Computed values

According to GFN1-xTB (tight binding), a two-dimensional (2D) nanosheet of W3S4Se2 (+1.2% biaxial strain in its plane) (remark: doubtful) has a hole mass (harmonic mean over directions) of 1.134 m_e. According to WC, ZrHfCN [R3m] has a density of states within about 0.2 eV of the Fermi level of 0.245 states/eV per atom and a mean Fermi velocity of 8.324 10⁵ m/s. At the rigid-ion Morse (force field) level, monoclinic Sn3SiO8 [P2, No. 3] shows a volume of 11 Å³/atom. According to PET-OMAD-S (machine-learned potential), vacancy-ordered double perovskite SnCs2Br6 has a volume of 35 Å³/atom. According to revPBE+U, tetragonal HfTi2Sr3O9 [P4/mmm, No. 123] has a hole mass (harmonic mean over directions) of 1.528 m_e. According to PET-OMat-S (machine-learned potential), tetragonal VPbO3 [P4mm, No. 99] (+1.6% biaxial strain in the (110) plane) has a volume of 15 Å³/atom. When unstrained VPbO3 (P4mm) is measured, the volume is 13.45 Å³/atom (90 K, diffraction). At the HSE level, orthorhombic NbCu3Se2S2 [Cmm2, No. 35] shows a computed smallest direct gap of 2.886 eV. According to GGA-PBE, monoclinic SnMgO3 [Cm, No. 8] has a volume of 12 Å³/atom. According to GGA-PBE, inverse trirutile Cr2TeO6 (+1.5% biaxial strain in the (001) plane, other dimensions held) (remark: not the ground state) has a magnetic moment of 0.7 μB/atom. According to B3LYP, RbNiCl3 [P63/mmc] (-2.25% biaxial strain in the (0001) plane, other dimensions held) has a largest spin moment on one atom of 1.631 μB. As measured, unstrained RbNiCl3 (P63/mmc) has an ordered moment of 1.2 μB (for Ni, neutron diffraction). At the SCAN level, KH2PO3Te [Cm] shows a computed band gap of 3.4 eV. At the GGA-PBE level, CuPt-type GaInP2 shows a density of 4.330 g/cm³, a mean distance to the nearest neighbour of 2.434 Å, a lattice constant a of 4.053 Å, a lattice constant c of 19.93 Å and a mean distance from the P site to its 4 nearest neighbours of 2.487 Å. According to optB88-vdW, trigonal Rh2Ir [P-3m1, No. 164] (-2.4% biaxial strain in the (0001) plane, other dimensions held) has a density of states within about 0.2 eV of the Fermi level of 1.148 states/eV per atom. At the PET-OMat-S (machine-learned potential) level, InAl3 [Cmmm] (remark: doubtful: it relaxed to a cell whose proportions differ from the given one's by over 8%) shows a bulk modulus of 59 GPa. At the rev-vdW-DF2 level, orthorhombic SnTe [Cmcm, No. 63] (-1.5% uniaxial strain along [100]) shows an energy relative to the unstrained cell of 0.986 meV/atom and a uniaxial stress, positive in tension of -0.664 GPa. At the MACE-MPA-0 (machine-learned potential) level, wurtzite InSb shows a bulk modulus of 40 GPa. Experimentally, InSb (F-43m) has a bulk modulus of 48.31 GPa. At the r²SCAN+D3(BJ) level, AsSbSe2Te [P2/m] (remark: doubtful: the gap is so narrow that the bands may be inverted) shows an electron effective mass of 0.10 m_e. At the GGA-PBEsol level, rhombohedral Pb4SSeTe2 [R3m, No. 160] shows a hole mass (harmonic mean over directions) of 0.581 m_e. At the GGA-PBEsol level, monoclinic ZnHg2Te3 [C2, No. 5] (+1% biaxial strain in the (100) plane) shows a volume of 29 Å³/atom. At the LDA level, MnFe [P4/nmm] (+0.75% biaxial strain in the (001) plane) shows a magnetic moment of 1.4 μB/atom. According to PET-OMat-S (machine-learned potential), monoclinic Pt4B3 [C2/c, No. 15] (remark: without LO-TO splitting) has a highest zone-center phonon of 667 cm-1. According to SevenNet-l3i5 (machine-learned potential), monoclinic Ti6ZrN7 [C2/m, No. 12] (-0.75% biaxial strain in the (001) plane) has a volume of 10 Å³/atom. At the r²SCAN level, orthorhombic Hf3N2O3 [Cmcm, No. 63] shows a computed smallest direct gap of 3.939 eV. At the revPBE+D3(BJ) level, trigonal CuAuSb2 [P-3m1, No. 164] shows a density of states within about 0.2 eV of the Fermi level of 0.417 states/eV per atom and a mean Fermi velocity of 8.133 10⁵ m/s. At the rVV10 level, MoPtS4 [P-6m2] shows a density of 6.000 g/cm³, a mean distance to the nearest neighbour of 2.460 Å, a lattice constant a of 3.321 Å, a lattice constant c of 12.15 Å and a mean distance from the S site to its 3 nearest neighbours of 2.460 Å. According to GGA-PBEsol, orthorhombic SnMg2SiN4 [Ama2, No. 40] has a hole mass (harmonic mean over directions) of 1.129 m_e and an energy relative to the I-4 order of 62.61 meV/atom. According to PET-OMat-S (machine-learned potential), tetragonal Al3Ga3Cu2 [P-4m2, No. 115] (at 5 GPa) has a volume of 15 Å³/atom. At the PET-OMat-S (machine-learned potential) level, YNi2Al3 [P6/mmm] (-1.5% biaxial strain in the (11-20) plane) shows an energy relative to the unstrained cell of 4.990 meV/atom and a mean in-plane stress, positive in tension of -3.441 GPa. At the GGA-PBEsol level, YSc2InN4 [Pmm2] (+1% biaxial strain in the (001) plane) shows a lattice constant a of 3.303 Å, a lattice constant b of 4.674 Å, a lattice constant c of 6.490 Å, a density of 5.796 g/cm³, a mean distance to the nearest neighbour of 2.271 Å and a shortest distance from Y to its first shell of neighbours of 2.341 Å. According to LAK, Hf2ZrTiN4 [P2/m] has a volume of 12 Å³/atom. At the GGA-PBE level, GaN (on the lattice of AlN) shows a lowest optical phonon at the zone centre (negative if imaginary) of 130.4 cm⁻¹, a mean electronic relative permittivity of 5.458, a long-wavelength refractive index (mean over directions) of 2.336 and a birefringence (extraordinary less ordinary index) of 0.021. Experimentally, unstrained GaN (P63mc) has an electronic permittivity of 5.35 and a refractive index of 2.6 (at 400 nm). According to HSE, wurtzite GaAs has a computed smallest direct gap of 0.778 eV. In the lab, GaAs (sphalerite, F-43m) shows a band gap of 1.43 eV (at Γ).